First-principles data

When trigonal InGa2SbAs2 [P3m1, no. 156] is calculated with r2SCAN meta-GGA (remark: doubtful: the k-mesh, or the interpolation on it, may be too coarse), the polycrystalline longitudinal elastic wave velocity v_l is 4.223 km s⁻¹, the polycrystalline transverse sound velocity is 2.287 km s⁻¹ and the Debye temperature Θ_D from the average sound velocity is 254.1 K. When Hf5SiN8 [F-43m] is calculated with PET-OMat-S (machine-learned potential), the polycrystalline longitudinal elastic wave velocity v_l is 5.854 km s⁻¹, the polycrystalline transverse sound velocity is 3.054 km s⁻¹ and the Debye temperature Θ_D from the average sound velocity is 438.3 K. When B2 CoAl is calculated with CHGNet 0.3.0 (machine-learned potential), the polycrystalline longitudinal elastic wave velocity v_l is 6.312 km s⁻¹, the polycrystalline transverse sound velocity is 3.013 km s⁻¹ and the Debye temperature Θ_D from the average sound velocity is 445.3 K. Experiment gives it a Debye temperature of 630 K (calorimetric, adiabatic low-temperature calorimetry). We ran MACE-MPA-0 (machine-learned potential) on beta-LiPb and found that its polycrystalline longitudinal elastic wave velocity v_l is 2.528 km s⁻¹, its polycrystalline transverse sound velocity is 1.369 km s⁻¹ and its Debye temperature Θ_D from the average sound velocity is 160.2 K. When L12 TiNi3 is calculated with EAM (force field), the polycrystalline longitudinal elastic wave velocity v_l is 5.386 km s⁻¹, the polycrystalline transverse sound velocity is 2.807 km s⁻¹ and the Debye temperature Θ_D from the average sound velocity is 406.2 K. We ran PET-OMat-S (machine-learned potential) on CsPbI3 [Pm-3m] and found that its polycrystalline longitudinal elastic wave velocity v_l is 2.280 km s⁻¹, its polycrystalline transverse sound velocity is 1.193 km s⁻¹ and its Debye temperature Θ_D from the average sound velocity is 106.2 K. We ran PET-OMat-S (machine-learned potential) on cubic NbN and found that its polycrystalline longitudinal elastic wave velocity v_l is 6.705 km s⁻¹, its polycrystalline transverse sound velocity is 2.931 km s⁻¹ and its Debye temperature Θ_D from the average sound velocity is 442.3 K. In experiments on it, the Debye temperature is 363 K (calorimetric, heat capacity). In experiments on NbN (hexagonal epsilon-NbN, P63/mmc), the longitudinal speed of sound is 8.77 km/s (ceramic, 300 K, ultrasonic interferometry) and the transverse speed of sound is 4.91 km/s (ceramic, 300 K, ultrasonic interferometry). When SiGe [P63/mmc] is calculated with r2SCAN meta-GGA, the polycrystalline longitudinal elastic wave velocity v_l is 5.152 km s⁻¹, the polycrystalline transverse sound velocity is 2.637 km s⁻¹ and the Debye temperature Θ_D from the average sound velocity is 336.5 K.